| Crystal | Symmetry | Case | Theory | Remark | Result | experiment |
|---|---|---|---|---|---|---|
| Be3K2Se4 | Ibam, no. 72 | - | DFT (r2SCAN) | - | energy of formation -1.1 eV per atom | - |
| VCuCsF6 | C2/c, no. 15 | - | r2SCAN+U | - | volume 16 Å³ per atom | - |
| Eu2CaH6 | P-62m, no. 189 | - | DFT (PBEsol) | - | energy to lift an f electron into the empty bands, in the Hubbard-I limit 1.2 eV | - |
| PdNiAs | P-62m, no. 189 | - | DFT (r2SCAN) | - | energy of formation -0.3 eV per atom | - |
| Pb3RhK | Pm-3m, no. 221 | - | DFT (PBE) | - | density 7.79 g/cm³; energy above competing phases 211 meV/atom; cohesive energy 3.01 eV/atom; states at Fermi level 1.58 per eV per atom | - |
| Y2TeSe2 | Immm, no. 71 | - | hybrid DFT (HSE06) | - | calculated least direct gap 2.61 eV; density 4.78 g/cm³; energy above competing phases 12 meV/atom | - |
| VTiSr2O6 | I4/mmm, no. 139 | - | r2SCAN+U | - | energy of formation -3.2 eV per atom | - |
| AlCoTh | C2/m, no. 12 | - | DFT (r2SCAN) | - | volume 20 Å³ per atom | - |
| PbO2 | P-3m1 | - | r2SCAN+rVV10 | - | energy of formation -0.9 eV per atom | PbO2 (rutile, P42/mnm): formation enthalpy -277 kJ/mol (298 K) |
| cesium tetrachloropalladate(II) | P4/mmm, no. 123 | - | r2SCAN+rVV10 | - | density 3.39 g/cm³; energy above competing phases 8 meV/atom; cohesive energy 3.30 eV/atom | density 3.39 g/cm³ (tetragonal) |
| lithium cobalt silicate | Pc, no. 7 | - | r2SCAN+U | - | density 3.34 g/cm³; energy above competing phases -32 meV/atom | - |
| Pt5PdY2 | P4/mmm, no. 123 | - | DFT (PBE) | - | calculated band gap 0.0 eV | - |
| Fe3TiScGe | P63mc, no. 186 | - | DFT (r2SCAN) | - | volume 14 Å³ per atom | - |
| lead selenide | R-3c, no. 167 | - | r2SCAN+rVV10 | - | volume 30 Å³ per atom | PbSe (Fm-3m): volume 28.67 Å³/atom (298 K, diffraction) |
| nickel monofluoride | I-4m2, no. 119 | - | DFT (r2SCAN) | - | net moment 0.6 μB per atom | - |
| AlCa2SbO6 | P21/c, no. 14 | - | DFT (r2SCAN) | - | density 4.90 g/cm³; energy above competing phases -12 meV/atom; cohesive energy 5.53 eV/atom | - |
| ZnCu2Li6O6 | C2/m, no. 12 | - | DFT (r2SCAN) | - | density 3.72 g/cm³; energy above competing phases 29 meV/atom; cohesive energy 4.01 eV/atom | - |
| CdAgTlSe2 | Pnma, no. 62 | - | hybrid DFT (HSE06) | - | calculated band gap 1.6 eV | - |
| zirconium dichloride | P3m1, no. 156 | - | r2SCAN+D4 | - | density 4.14 g/cm³; energy above competing phases 117 meV/atom; states at Fermi level 0.27 per eV per atom | - |
| lithium calcium germanate | I-42m, no. 121 | - | hybrid DFT (HSE06) | - | calculated least direct gap 6.23 eV | - |
| SnCsBr2Cl | Pnma, no. 62 | start: r²SCAN | GW (G0W0 from r2SCAN) | - | calculated band gap 2.1 eV | SnCsBr2Cl (alloy, Pm-3m): band gap 2.1 eV (diffuse reflectance) |
| chalcopyrite BeSiAs2 | - | - | r2SCANh | - | calculated band gap 1.8 eV | - |
| YPbCl5 | Pna21, no. 33 | - | r2SCAN+rVV10 | - | net moment 0.0 μB per atom | - |
| ordered Na2.5Li0.5Bi | P4/nmm, no. 129 | - | r2SCAN+rVV10 | - | net moment 0.0 μB per atom | - |
| cesium tetraiodomercurate | P21/m, no. 11 | - | DFT (PBE) | - | density 4.26 g/cm³; energy above competing phases 8 meV/atom; cohesive energy 2.04 eV/atom | - |
| K5Te3 | I4/m | - | hybrid DFT (HSE06) | - | calculated band gap 0.8 eV | - |
| potassium cadmium trichloride | Pnma, no. 62 | - | G0W0 with the Bethe-Salpeter equation (from r2SCAN) | estimated for the indirect exciton, with the direct one at 5.75 eV | calculated optical gap by G0W0 and the Bethe-Salpeter equation 5.52 eV | - |
| RhZrB | P-62m, no. 189 | - | DFT (PBE) | - | net moment 0.0 μB per atom | - |
| Cu3AsS4 | Pmn21, no. 31 | - | DFT (r2SCAN) | - | volume 18 Å³ per atom | volume 18.37 Å³/atom (diffraction) |
| ordered GaSb0.25As0.75 | P-43m, no. 215 | - | DFT (PBE) | - | energy of formation -0.3 eV per atom | - |
| Ir3FeZr8 | C222, no. 21 | - | DFT (r2SCAN) | - | net moment 0.0 μB per atom | - |
| Li7N2I | Fd-3m, no. 227 | - | hybrid DFT (HSE06) | - | calculated band gap 3.0 eV | - |